Simulation summary

Crystal & Space group & System & Theory & Result & lab value \\
\hline
α-cristobalite SiO2 & P41212 & - & PBEsol0 & calculated smallest valence-to-conduction band gap at the same k-point 8.221 eV & SiO2 (P42/mnm): optical gap 8.75 eV (single crystal, 290 K, optical absorption threshold) \\
InBiTa2O8 & P-1 & -0.8% biaxial strain in the (001) plane & HSE06 & calculated smallest valence-to-conduction band gap at the same k-point 4.525 eV; ΔE vs. the undeformed cell 1.311 meV per atom; half-trace of the in-plane stress tensor (compression negative) -2.091 GPa & - \\
chalcopyrite ZnGeSb2 & I-42d & -1.5% biaxial strain in the (001) plane & HSE06 & calculated smallest valence-to-conduction band gap at the same k-point 0.549 eV; ΔE vs. the undeformed cell 3.655 meV per atom; half-trace of the in-plane stress tensor (compression negative) -1.337 GPa & - \\
BeZn2S2Te & Imm2 & - & HSE06 & calculated smallest valence-to-conduction band gap at the same k-point 2.397 eV & - \\
Ba4BiAsO8 & Cmmm & - & vdW-DF-cx & calculated smallest valence-to-conduction band gap at the same k-point 2.044 eV & - \\
Cs$_2$AuBr & P4/mmm & keeping the Cs$_2$AuCl lattice & PBEsol & calculated smallest valence-to-conduction band gap at the same k-point 2.636 eV & - \\
Ba2AgAs & R3m & on the lattice of Ba2AgP & r2SCAN & calculated smallest valence-to-conduction band gap at the same k-point 1.008 eV & - \\
Cd$_2$Pb$_2$SeTe$_3$ & R3m & keeping the Cd$_2$Hg$_2$SeTe$_3$ lattice & PBEsol & calculated smallest valence-to-conduction band gap at the same k-point 0.926 eV & - \\
GaBP$_2$ & P$\bar{4}$m2 & at 8 GPa & GW (G0W0 from r2SCAN) & calculated smallest valence-to-conduction band gap at the same k-point 1.474 eV & - \\
ZrGe$_4$SiN$_8$ & R3m & - & BLYP & calculated smallest valence-to-conduction band gap at the same k-point 1.464 eV & - \\
NaAg$_3$ZrSe$_4$ & P$\bar{4}$3m & under biaxial strain of -1% in the (111) plane & r2SCAN+D3(BJ)-ATM & calculated smallest valence-to-conduction band gap at the same k-point 1.995 eV & - \\
ordered Sc$_{0.5}$In$_{0.5}$N & R$\bar{3}$m & ε$_{biax}$ = +1.5% in the (0001) plane, all other strains zero & WC & calculated smallest valence-to-conduction band gap at the same k-point 1.439 eV & - \\